[r²SCAN] CrCoCu2O4 in C2/m, monoclinic: maximum local spin moment = 2.890 Bohr magnetons
[GGA-PBEsol] HgNiF3 in Pm-3m, cubic, spins alternating (111) planes: maximum local spin moment = 1.502 Bohr magnetons, energy with respect to the ferromagnetically initialized state = -243.8 meV per Ni atom
[GGA-PBE] Hf2FeRh5B2 in P4/mbm: maximum local spin moment = 3.060 Bohr magnetons
[PBE+U] PVO4 in Cmmm, orthorhombic, +2.4% biaxial strain in the (001) plane: maximum local spin moment = 1.716 Bohr magnetons; vs experiment: PVO4 (Cmcm): ordered moment 0.8 μB (for V, at 2 K, by neutron diffraction, on a powder)
[LDA] MnBaAsCl in Cm, monoclinic, +3.6% biaxial strain in the (001) plane: maximum local spin moment = 3.944 Bohr magnetons
[r²SCAN] MnRu2Sr6O12 in C2/m, monoclinic: maximum local spin moment = 3.580 Bohr magnetons
[HSE] Zn2CuI6, freestanding sheet (remark: doubtful: the k-mesh, or the interpolation on it, may be too coarse): maximum local spin moment = 0.135 Bohr magnetons
[r²SCAN] VGaCu2Se4 in I-4, tetragonal: maximum local spin moment = 1.776 Bohr magnetons
[GGA-PBE] Co7Rb4Ge2 in R-3m, rhombohedral: maximum local spin moment = 1.830 Bohr magnetons
[r²SCAN] Cr3CoCaO8 in R-3m, rhombohedral: maximum local spin moment = 2.430 Bohr magnetons
[r²SCAN] NbCrO4 in Cmmm, orthorhombic: maximum local spin moment = 2.677 Bohr magnetons
[GGA-PBEsol] TiZrMn2O6 in R3, rhombohedral: maximum local spin moment = 4.913 Bohr magnetons
[AM05] AlFe2BiO6 in R3, rhombohedral: maximum local spin moment = 3.656 Bohr magnetons
[GGA-PBE] NiY2B10 in Pbam, orthorhombic: maximum local spin moment = 0.000 Bohr magnetons
[r²SCAN] Ti2NiMgO6 in R3, rhombohedral, +2% biaxial strain in the (0001) plane: maximum local spin moment = 1.621 Bohr magnetons
[GGA-PBE] Al7Cu3Co2Ru2 in P4mm, tetragonal, at 12 GPa (remark: doubtful): maximum local spin moment = 0.000 Bohr magnetons
[WC] CrYO3 in Pnma, orthorhombic, -1% biaxial strain in the (001) plane (remark: not the ground state): maximum local spin moment = 2.667 Bohr magnetons; vs experiment: CrYO3 (Pnma): ordered moment 2.45 μB (for Cr, at 12 K, by neutron diffraction, on a powder)
[HSE] MnS2 in Pa-3, cubic: maximum local spin moment = 1.131 Bohr magnetons; vs experiment: MnS2 (pyrite, Pa-3): ordered moment 5 μB (for Mn)
[PBE+U] CsSi3VO9 in P-6c2, hexagonal: maximum local spin moment = 0.000 Bohr magnetons
[r²SCAN] V2Ni2PbO8 in R-3, rhombohedral: maximum local spin moment = 1.630 Bohr magnetons
[r²SCAN] Cr2Bi2O7 in Fd-3m, cubic: maximum local spin moment = 3.690 Bohr magnetons
[GGA-PBEsol] Cr2O3 in R-3c, rhombohedral (remark: not the ground state; doubtful): maximum local spin moment = 2.415 Bohr magnetons; vs experiment: ordered moment 2.48 μB (for Cr, by spherical neutron polarimetry)
[r²SCAN] Cr3HgYO8 in P6_3mc, hexagonal: maximum local spin moment = 2.480 Bohr magnetons
[HSE03] rocksalt VO in Fm-3m, cubic: maximum local spin moment = 2.527 Bohr magnetons
[GGA-PBEsol] FeBi2AlO6 in R3, rhombohedral, on the lattice of ScBi2FeO6: maximum local spin moment = 3.937 Bohr magnetons
[GGA-PBEsol] Sn6Mn6Y in P6/mmm, hexagonal, on the lattice of ZrMn6Sn6: maximum local spin moment = 2.193 Bohr magnetons; vs experiment: unstrained Sn6Mn6Y (P6/mmm): ordered moment 2.25 μB (for Mn, 2 K, neutron diffraction)
[GGA-PBE] BaFe2P3 in P-1: maximum local spin moment = 2.010 Bohr magnetons
[GGA-PBE] CdCr10CaBa2 in Immm, orthorhombic: maximum local spin moment = 3.010 Bohr magnetons
[LDA] NdLaO3 in P3m1, trigonal: maximum local spin moment = 2.962 Bohr magnetons
[LAK] TaPb2FeO6 in Fm-3m, cubic, -3% uniaxial strain along [001] (remark: not the ground state): maximum local spin moment = 4.183 Bohr magnetons; vs experiment: unstrained TaPb2FeO6 (alloy, R3m): ordered moment 3.08 μB (for Fe, 10 K, neutron powder diffraction)
[PBE+U] MnPdF4 in I4/mcm: maximum local spin moment = 4.690 Bohr magnetons
[PBE+U] cryolite-type NiNa3F6: maximum local spin moment = 2.330 Bohr magnetons